Measurements on ScBO3 (R-3c) find a volume of 9.93 Å³/atom (diffraction). When calcite-type ScBO$_{3}$ is calculated with DFT-r2SCAN, the V/N is 10.0 Å³/atom.

We ran DFT-r2SCAN on SrIr$_{4}$Zn$_{8}$ (No. 139) and found that its magnetic moment per atom is 0.00 μB/atom.